Computed values

Crystal, Symmetry, System, experiment, Theory, Result
antifluorite beryllium carbide, -, (1 1 1) face, -, r2SCAN+rVV10, ionisation energy 3.5 eV
triclinic Rh6Pd5, P-1, face: (1 0 -1), -, "r2SCAN, with faces that a learned potential relaxed and DFT didn't", "nanoparticle formation energy ΔE_f at a size of 5 nm, using slab models relaxed only with a machine-learned interatomic potential 0.366 eV/atom"
PrMn2O5, Pbam, -, volume = 11.60 Å³/atom (diffraction), HSE06, V/N 12 Å^3/atom
chalcopyrite magnesium germanium phosphide, -, neutral missing Mg atom, -, r²SCAN, net magnetic moment of the vacancy supercell relative to the pristine supercell 2 μB
monoclinic cobalt metaborate, C2/c, -, -, r2SCAN+U, shear modulus μ 104 GPa; Young's modulus 265 GPa
tetragonal CaY2Ge4O12, P4/nbm, -, -, HSE06, formation energy per atom -2.5 eV/atom
hexagonal rhenium triboride, P-6m2, (10-10) face, -, RPBE, C adsorption energy (RPBE) 1.70 eV
orthorhombic La5N4F, Immm, -, -, r²SCAN, crystal density 6.94 g/cm3; energy above the convex hull of competing phases 30 meV atom⁻¹; E_coh per atom 5.82 eV/atom; N(E_F) 0.25 per eV per atom
K3Au4, Cmcm, -, -, r²SCAN, crystal density 7.44 g/cm3; energy above the convex hull of competing phases 22 meV atom⁻¹; E_coh per atom 2.65 eV/atom; N(E_F) 0.23 per eV per atom
Sr18Co12O35, P1, -, -, HSE06, theoretical bandgap 2.1 eV
rhombohedral ordered In0.5Ga0.5As0.5P0.5, R3m, -, -, r²SCAN, crystal density 4.97 g/cm3; energy above the convex hull of competing phases 43 meV atom⁻¹; E_coh per atom 3.28 eV/atom
tetragonal MgNbPt2, P4/mmm, -, -, r²SCAN, magnetization M 0.0 μB per atom
orthorhombic Mn3Al2Ge, Cmmm, -, -, r²SCAN, "noncollinear stabilization energy relative to the most stable collinear configuration 36.5 meV per magnetic atom; non-collinear energy gain ΔE at fixed cell and atomic positions 32.7 meV per magnetic atom; E(lowest coplanar or collinear) − E(noncoplanar) 14.1 meV per magnetic atom; E(trial's own order) − E(lowest order found, collinear or not) 36.5 meV per magnetic atom; relative spin angle θ for the closest neighbors that are not collinear 100 degrees; resultant moment per magnetic site with spin orientations relaxed 0.00 μB"
Ga31O45(BO3), P1, -, -, r2SCANh, magnetization M 0.0 μB per atom
orthorhombic In3AsO7, C222_1, -, -, DD-r2SCANH with spin-orbit coupling, theoretical bandgap 3.5 eV
anatase-type ZrO2, I41/amd, -, "ZrO2 (baddeleyite, P21/c): density = 5.89 g/cm³; ZrO2 (phase not stated): cohesive energy = 7.6 eV per atom", r²SCAN, crystal density 4.75 g/cm3; energy above the convex hull of competing phases 48 meV atom⁻¹; E_coh per atom 7.48 eV/atom